DFT results

compound, symmetry, system, theory, remark, volume per atom [Å^3/atom], experimental value
CuSiBiS, R3m, -, vdW-DF2, -, 26.5, -
InPd₆Te, P4/mmm, -1% uniaxial strain along [110], HSE06 hybrid DFT, -, 16.2, -
InGa3P2Sb2, Cmm2, P1 order, GGA-PBEsol, -, 25.4, -
FeNi₃, I4/mmm, -, GGA-PBEsol, not the ground state; doubtful, 10.6, FeNi3 (Pm-3m): volume 11.14 Å³/atom (diffraction)
Pd₅Ag₂As, I4/mmm, -, r2SCAN meta-GGA, -, 15.7, -
Pb₂CaNAs, P4/mmm, -, GGA-PBEsol, -, 22.7, -
ruthenium tetroxide, C2/c, -0.75% uniaxial strain along [100], r2SCAN+D3(BJ), -, 14.5, -
ZrIrSi, P-62m, -, r2SCAN+SOC, -, 16.6, -